C6H8ClNO2 (P-1): calculated and measured properties

Volume
- calculated, r2SCAN+rVV10: 9.13 Å³/atom
- experiment: 9.67 Å³/atom (200 K, diffraction)